RuNiAg (Fmm2) by r²SCAN (remark: doubtful: it includes the strain energy of another functional's geometry) → formation energy per atom 0.43 eV atom⁻¹
ordered Ba0.5Sr0.5HfO3 (Amm2) by MACE-MPA-0 (machine-learned potential) (remark: without LO-TO splitting) → top zone-centre optical mode 705 cm-1
RuNiAgAl (F-43m) by SevenNet-0 (machine-learned potential) (remark: without LO-TO splitting) → top zone-centre optical mode 213 cm-1
TaPV2O10 (Pm) by PBE (remark: doubtful) → electron band mass 4.56 mₑ
E-phase TiNiSi, -3% axial strain in the [010] direction by BLYP → theoretical E_g 0.00 eV
In3GaSe3S, sheet, -2.4% biaxial strain in its plane by PBE (remark: doubtful) → harmonic mean of the directional hole effective masses 4.928 mₑ
Ge3C5 (Cm) by optB88-vdW → formation energy per atom 0.99 eV atom⁻¹
fcc thorium, initial symmetry I4/mmm by r2SCAN+rVV10 → volume per atom 31.6 Å^3/atom [lab value: volume 32.86 Å³/atom (diffraction)]